Calculated properties

Task: estimate the vdW-DF2 result for TaCu [P63/mmc].
Answer: average volume per atom 17 Å³ per atom

Q: What does PBE give for MgSiN2 [R3m] (-1.5% biaxial strain in the (0001) plane)?
A: The lowest optical-branch frequency at the BZ center (negative for an imaginary mode) is 197.7 cm-1 and the mean electronic dielectric constant ε_∞ is 4.749.

Task: estimate the HSEsol result for InGa3AlAs5 [Imm2] (Imm2 order with 20% unlike pairs).
Answer: calculated E_g 1.2 eV

Task: estimate the LDA result for InGaPAs [P3m1] (+2.4% biaxial strain in the (0001) plane).
Answer: lowest optical-branch frequency at the BZ center (negative for an imaginary mode) 53.15 cm-1

Q: What does PBE give for GeSi [No. 166] (+2% biaxial strain in the (0001) plane)?
A: The average volume per atom is 23 Å³ per atom.

Task: estimate the r2SCAN result for rhombohedral lanthanum aluminate [No. 167].
Answer: average volume per atom 11 Å³ per atom
Experiment gives LaAlO3 (R-3c) a volume of 10.85 Å³/atom (diffraction).

Task: estimate the r2SCAN result for As₂Ga₂InSb [No. 156] (remark: doubtful: the k-mesh, or the interpolation on it, may be too coarse).
Answer: speed of sound (longitudinal, polycrystalline) 4.223 km s⁻¹, transverse sound velocity v_t of the polycrystalline aggregate 2.287 km s⁻¹ and elastic Debye temperature θ_D 254.1 K

Task: estimate the PBEsol result for CoZn [No. 187] (+1.5% biaxial strain in the (0001) plane) (remark: without LO-TO splitting).
Answer: highest optical phonon frequency at Γ 287 cm-1